DFT results

At the GGA-PBEsol level, Rh substituting for Co in a sheet of AlCoCl6 (1 in 4) shows an electron affinity of 5.37 eV.
At the r²SCAN level, the neutral Sn vacancy in tetragonal SnCuTi2 in P4/mmm, tetragonal (32-atom cell) shows a mean outward shift of the defect site's first shell of neighbours of -0.064 Å and a largest shift of a host atom of 0.143 Å.
At the vdW-DF level, a neutral Co antisite on the Si site in tetragonal CoRhSr2Si2 in P-4m2, tetragonal (24-atom cell) shows a density of states within about 0.4 eV of the Fermi level of 0.718 states/eV per atom, a spin polarisation near the Fermi level of -17.07 % and a largest spin moment on one atom of 1.680 μB.
According to r²SCAN, a monoclinic Ag3Au2(0 0 1) slab in C2/m, monoclinic (9.1 Å film) has a mean distance to the nearest neighbour of 2.815 Å, a distance between the film's outermost nuclei of 7.933 Å and a shortest distance between two atoms of 2.779 Å.
According to HSE06, a trigonal Cd2RaAs2(11-20) slab in P-3m1, trigonal (4.5 Å film) has a mean distance to the nearest neighbour of 2.786 Å, a distance between the film's outermost nuclei of 2.359 Å and a shortest distance between two atoms of 2.641 Å.
At the HSE06 level, the neutral Ag vacancy (5-fold site) in triclinic Ag3As2O8 in P-1, triclinic (26-atom cell, from the pure elements) (remark: doubtful: it includes the strain energy of another functional's geometry) shows a formation energy of 1.71 eV.
According to r²SCAN, orthorhombic ordered Sr0.75Ca0.25PdAg in Pmm2, orthorhombic has a formation energy of -0.47 eV/atom.
According to SOGGA, the (100) surface of Sc5SnTe5 in C2/m (6.1 Å film) has a density of states within about 0.2 eV of the Fermi level of 0.628 states/eV per atom.
According to GAM, tetragonal FeCsF4 in P4/nmm, tetragonal (remark: not the ground state) has a formation energy of -2.55 eV/atom.
According to MACE-MPA-0 (machine-learned potential), the (100) surface of Ba2Mn3As2O2 in I4/mmm (5.9 Å film) (remark: not the ground state) has a surface energy of 0.50 J/m2.
According to EV93, monoclinic VMg2I6 in C2/m, monoclinic (remark: doubtful) has an electron effective mass of 2.14 m_e.
According to r²SCAN, the neutral Hf vacancy (site 1 of 2) in trigonal ordered HfTa0.5Nb1.5N3 in P3m1, trigonal (48-atom cell) has a mean outward shift of the defect site's first shell of neighbours of 0.058 Å and a largest shift of a host atom of 0.069 Å.
According to r2SCAN-L, Au substituting for Mg (next to 4 Ag and 4 Mg) in cubic AgLaMg2 in F-43m, cubic (1 in 16) has a density of states within about 0.4 eV of the Fermi level of 0.608 states/eV per atom.
According to HSE06, a neutral Si vacancy in Ca2PtSi in R3m (28-atom cell, from the pure elements) (remark: doubtful: it includes the strain energy of another functional's geometry) has a formation energy of 1.80 eV.
According to r²SCAN, a neutral Zn antisite on the Sn site (site 1 of 3) in tetragonal Sn4Zn3AgCa2 in P-4m2, tetragonal (30-atom cell) has a mean outward shift of the defect site's first shell of neighbours of -0.163 Å and a largest shift of a host atom of 0.187 Å.
According to HISS, Hg substituting for Ag in monoclinic CrAgP2S6 in P2/c, monoclinic (1 in 4) (remark: not the ground state) has a theoretical widest gap near the Fermi level of 1.510 eV, a theoretical gap between filled and empty levels of 0.915 eV, a net spin moment of the cell of 11 μB and a largest spin moment on one atom of 3.001 μB. Measurements on undoped CrAgP2S6 (P2/c) find an optical gap of 1.32 eV (300 K, absorption onset from transmission and reflection).
According to HSE06, a neutral In antisite on the Ag site (11-fold site) in hexagonal In2Ag3La in P63/mmc, hexagonal (36-atom cell) has a density of states within about 0.4 eV of the Fermi level of 0.319 states/eV per atom.
At the HSE06 level, a rhombohedral Hf2CSb(11-20) slab in R-3m, rhombohedral (5.1 Å film) shows a theoretical band gap of 0.00 eV.
According to MS-B86bl, RuO2 in P42/mnm has a density of states within about 0.4 eV of the Fermi level of 0.578 states/eV per atom.
At the vdW-DF3-opt1 level, a thin (110)-oriented layer of GaN (about 8 Å thick, with In for the outermost Ga) (remark: doubtful) shows a work function of 4.04 eV.
According to r²SCAN, an orthorhombic SnTi3(0 1 0) slab (5.2 Å film) has a mean distance to the nearest neighbour of 2.793 Å, a distance between the film's outermost nuclei of 3.635 Å and a shortest distance between two atoms of 2.764 Å.
According to LDA, a neutral Y antisite on the Zn site in tetragonal GaZn2Y3 in P4/mmm, tetragonal (24-atom cell) has a density of states within about 0.4 eV of the Fermi level of 0.971 states/eV per atom.
According to HISS+SOC, a cubic RhKCs2Cl6(1 1 0) slab in Fm-3m, cubic (7.4 Å film) has an ionization potential of 7.14 eV.
At the optB88-vdW level, rhombohedral MoHf2Ti2C5 in R-3m, rhombohedral shows a density of states within about 0.4 eV of the Fermi level of 0.248 states/eV per atom.